First-principles data

[r2SCAN meta-GGA] MgScPtRh (space group F-43m): VRH Poisson's ratio = 0.366, polycrystalline P-wave velocity = 4.596 km/s, speed of sound (shear waves, polycrystal) = 2.115 km/s, Debye temperature from elastic constants = 281.3 K
[DFT (PBEsol)] orthorhombic ScYPtGa (space group Amm2): VRH Poisson's ratio = 0.337, polycrystalline P-wave velocity = 4.073 km/s, speed of sound (shear waves, polycrystal) = 2.022 km/s, Debye temperature from elastic constants = 247.0 K
[DFT (PBEsol)] B1 scandium monoantimonide: VRH Poisson's ratio = 0.277, polycrystalline P-wave velocity = 4.649 km/s, speed of sound (shear waves, polycrystal) = 2.583 km/s, Debye temperature from elastic constants = 294.8 K
[DFT (PBEsol)] pyrite-type MgSe2 (space group Pa-3): VRH Poisson's ratio = 0.267, polycrystalline P-wave velocity = 4.569 km/s, speed of sound (shear waves, polycrystal) = 2.576 km/s, Debye temperature from elastic constants = 304.0 K
[DFT (PBEsol)] cubic Fr2NaTlF6 (space group Fm-3m): VRH Poisson's ratio = 0.283, polycrystalline P-wave velocity = 2.950 km/s, speed of sound (shear waves, polycrystal) = 1.622 km/s, Debye temperature from elastic constants = 202.9 K
[DFT (PBEsol)] monoclinic AuTe2S (space group Cm): VRH Poisson's ratio = 0.366, polycrystalline P-wave velocity = 2.649 km/s, speed of sound (shear waves, polycrystal) = 1.219 km/s, Debye temperature from elastic constants = 140.0 K
[r2SCAN meta-GGA] cubic barium aluminum tantalate (space group Fm-3m): VRH Poisson's ratio = 0.252, polycrystalline P-wave velocity = 6.503 km/s, speed of sound (shear waves, polycrystal) = 3.744 km/s, Debye temperature from elastic constants = 530.7 K
[HSE06 hybrid DFT] cubic Cs2AgPbF6 (space group Fm-3m): VRH Poisson's ratio = 0.353, polycrystalline P-wave velocity = 3.201 km/s, speed of sound (shear waves, polycrystal) = 1.524 km/s, Debye temperature from elastic constants = 187.4 K
[DFT (PBEsol)] NbFe2 (space group I4/mmm): VRH Poisson's ratio = 0.344, polycrystalline P-wave velocity = 5.925 km/s, speed of sound (shear waves, polycrystal) = 2.890 km/s, Debye temperature from elastic constants = 410.0 K
[DFT (PBEsol)] half-Heusler ScRhTe: VRH Poisson's ratio = 0.316, polycrystalline P-wave velocity = 5.089 km/s, speed of sound (shear waves, polycrystal) = 2.642 km/s, Debye temperature from elastic constants = 323.0 K
[Hartree-Fock] monoclinic ordered Cd0.5Zn0.5AlInO4 (space group Cm): VRH Poisson's ratio = 0.321, polycrystalline P-wave velocity = 6.365 km/s, speed of sound (shear waves, polycrystal) = 3.269 km/s, Debye temperature from elastic constants = 476.2 K
[DFT (PBEsol)] A15 V3Pd: VRH Poisson's ratio = 0.327, polycrystalline P-wave velocity = 6.405 km/s, speed of sound (shear waves, polycrystal) = 3.250 km/s, Debye temperature from elastic constants = 456.7 K
[DFT (PBEsol)] orthorhombic ordered Hf0.75Zr0.25 (space group Cmmm): VRH Poisson's ratio = 0.323, polycrystalline P-wave velocity = 3.670 km/s, speed of sound (shear waves, polycrystal) = 1.876 km/s, Debye temperature from elastic constants = 224.3 K
[HSE06 hybrid DFT] cubic AgTeF6 (space group Fm-3m): VRH Poisson's ratio = 0.376
[r2SCAN meta-GGA] A15 Mo3Ge (space group Pm-3n): VRH Poisson's ratio = 0.284, polycrystalline P-wave velocity = 6.528 km/s, speed of sound (shear waves, polycrystal) = 3.586 km/s, Debye temperature from elastic constants = 481.8 K [observed: Debye temperature 510 K (polycrystal, calorimetric, low-temperature specific heat)]
[DFT (PBEsol)] ScHfAu2 (space group Fm-3m): VRH Poisson's ratio = 0.394, polycrystalline P-wave velocity = 3.655 km/s, speed of sound (shear waves, polycrystal) = 1.530 km/s, Debye temperature from elastic constants = 193.4 K